crystal	symmetry	system	theory	remark	result	experiment
Mo2CrN3	R32, no. 155	-	MACE-MPA-0 (machine-learned potential)	-	formation energy -0.37 eV per atom	-
GePbCSn	Pmm2, no. 25	-	GGA-PBEsol	doubtful: it relaxed to a cell whose proportions differ from the given one's by over 8%	density of states N(E) averaged over approximately EF ± 0.2 eV 0.344 states/eV per atom; mean Fermi speed 6.413 10⁵ m/s	-
Al4SbAs3	P-43m, no. 215	+1.5% uniaxial strain parallel to [001]	GGA-PBE	-	mean atomic volume 25.3 Å³/atom	-
TiNbCu3	I4mm, no. 107	-	PET-OMat-S (machine-learned potential)	-	lowest zone-center optical phonon frequency (negative if imaginary) 120.9 cm⁻¹	-
WMoAl4	F222, no. 22	-	GGA-PBE	-	density of states N(E) averaged over approximately EF ± 0.2 eV 0.454 states/eV per atom	-
Ca2Au2Pb	P4/mbm, no. 127	+1% uniaxial strain parallel to [110]	r²SCAN	-	density of states N(E) averaged over approximately EF ± 0.2 eV 0.392 states/eV per atom; uniaxial stress (tension positive) 0.610 GPa	-
HfSn3O8	P-42m	-	r²SCAN	-	lattice constant a 5.036 Å; unit-cell parameter c 5.357 Å; calculated density 8.098 g cm⁻³; mean nearest-neighbor separation 2.017 Å; shortest bond length from Hf to its first coordination sphere 2.070 Å; longest Hf–X distance (X = first-shell neighbor) 2.070 Å	-
cuprous bromide (CuBr)	-	2D sheet	vdW-DF	-	E_vac − E_CBM 3.62 eV	-
Al2GeSiO7	Cm, no. 8	ε_biax = +0.5% in the (001) plane	GGA-PBE	-	mean atomic volume 10.8 Å³/atom	-
KAgBrI	R3m	-	MACE-MPA-0 (machine-learned potential)	-	mean atomic volume 33.8 Å³/atom	-
MgGaAlSe4	I-4, no. 82	-	LDA	-	formation energy -0.86 eV per atom	-
Al4AsSb3	R3m, no. 160	-	GGA-PBEsol	-	electron band mass 0.10 m_e	-
KLiTi4O8	F-43m, no. 216	-	MACE-MPA-0 (machine-learned potential)	-	lowest zone-center optical phonon frequency (negative if imaginary) 115.7 cm⁻¹	-
Cd2SeTe	R3m	+1% biaxial strain in the (0001) plane	PET-MAD-S 1.6+D3(BJ) (machine-learned potential)	without LO-TO splitting	top zone-centre optical mode 172 cm⁻¹	-
CuAsCl4	C2/m, no. 12	-	PET-OMat-S+D3(BJ) (machine-learned potential)	-	mean atomic volume 22.6 Å³/atom	-
HfMoCSi	R3m, no. 160	-	PET-OMat-S (machine-learned potential)	-	Hill shear modulus 40.27 GPa; Young's modulus (Voigt–Reuss–Hill average) 112.3 GPa; C11 249.0 GPa; C12 126.9 GPa; C13 149.1 GPa; C33 258.7 GPa	-
rock-salt ZnO	Fm-3m	-	HSE	-	theoretical band gap Eg 2.71 eV	ZnO (wurtzite, P63mc): band gap 3.2 eV
scandium orthoaluminate (ScAlO3)	P63/mmc, no. 194	-	GGA-PBEsol	without LO-TO splitting	top zone-centre optical mode 782 cm⁻¹	-
NaPSSe	R3m, no. 160	-	PET-OMAD-S+D3(BJ) (machine-learned potential)	without LO-TO splitting	top zone-centre optical mode 376 cm⁻¹	-
PtNiSe2	R3m, no. 160	using the PtNiTe2 cell parameters	r²SCAN+rVV10	-	density of states N(E) averaged over approximately EF ± 0.2 eV 0.622 states/eV per atom; mean Fermi speed 4.611 10⁵ m/s	-
Mg4Se3Te	P3m1, no. 156	+0.8% uniaxial strain parallel to [1-100]	GGA-PBEsol	-	E(ε) − E(0) 0.208 meV atom⁻¹; uniaxial stress (tension positive) 0.310 GPa	-
ceria (CeO2)	Fm-3m	+1% biaxial strain in the (001) plane, other dimensions held	HSE	-	theoretical minimum direct band gap 3.642 eV	unstrained CeO2 (cubic fluorite, Fm-3m): smallest direct gap 3.27 eV (powder, UV-vis absorption)
β-trimagnesium diarsenide	P-3m1, no. 164	-	GGA-PBEsol	-	hole conductivity effective mass (directional harmonic mean) 0.167 m_e	-
CdSnO3	R32	-	GW (G0W0@PBEsol)	-	theoretical minimum direct band gap 1.533 eV	CdSnO3 (Pnma): band gap 3.0 eV (powder)